Within r2SCAN+D3(BJ), AsCa2Na2P (P-4m2) (remark: doubtful) is found to have a hole effective mass m_h* harmonically averaged over directions of 2.414 m_0.
In the lab, unstrained CoSi2 (Fm-3m) shows a volume of 12.87 Å³/atom (diffraction). Within GFN1-xTB (tight binding), fluorite-type cobalt disilicide (Fm-3m) ((001)-plane biaxial strain: -1%) is found to have a cell volume per atom of 13.6 Å³ per atom.
Measurements on unstrained InNa3P2 (P21/c) find a band gap of 1.37 eV (powder, UV-Vis reflectance). Within r2SCAN, InNa3P2 (Ibam) ((001)-plane biaxial strain: -1%) is found to have a calculated band gap of 1.37 eV.
Zn2SSe (Pmm2) was studied in PBEsol, where its cell volume per atom equals 20.7 Å³ per atom.
Within PBEsol+DMFT, CoInMn2 (F-43m) (-1.5% (111) biaxial strain, out-of-plane dimension fixed) (remark: not the ground state) is found to have a long-time d-shell moment in the paramagnet (maximum over sites) of 3.516 Bohr magnetons and a maximum short-time (τ = 0) d-shell moment of 3.682 Bohr magnetons.
Within HSE06, Ru2Si3 (P63/mmc) is found to have a softest optical mode frequency at q = 0 (negative if unstable) of 91.33 cm^-1.
Within PBEsol, B2CaPt3 (P6/mmm) is found to have a B_0 of 209 GPa.
Si2Sn3 (Imm2) (+1% uniaxial deformation along [010]) was studied in r2SCAN+D3(BJ), where its near-Fermi-level density of states (DOS, window half-width ≈ 0.2 eV) equals 0.037 states/eV per atom.
Within r2SCAN, Al2Ni (Cmcm) is found to have a near-Fermi-level density of states (DOS, window half-width ≈ 0.2 eV) of 0.384 states/eV per atom, an orientationally averaged unscreened plasma frequency of 5.762 eV and a directionally averaged resistivity–mean free path product of 11.01 10⁻¹⁶ Ω m².
Within PET-OMat-S (machine-learned potential), CoLaP (I41md) ((001)-plane biaxial strain: -0.8%) (remark: without LO-TO splitting) is found to have a highest-frequency Γ mode without LO–TO splitting of 314 cm^-1.
trigonal BaSi2 (P-3m1) (+1.2% uniaxial strain along [0001]) was studied in rSCAN, where its near-Fermi-level density of states (DOS, window half-width ≈ 0.2 eV) equals 0.270 states/eV per atom and its average Fermi velocity equals 5.668 10⁵ m/s.
TaZr (P4/nmm) was studied in SOGGA, where its elastic modulus C13 equals 104.9 GPa, its elastic modulus C33 equals 164.0 GPa, its elastic modulus C44 equals 55.88 GPa, its VRH Poisson's ratio equals 0.330, its polycrystalline longitudinal elastic wave velocity v_l equals 4.154 km/s and its S-wave velocity of the polycrystalline material equals 2.094 km/s.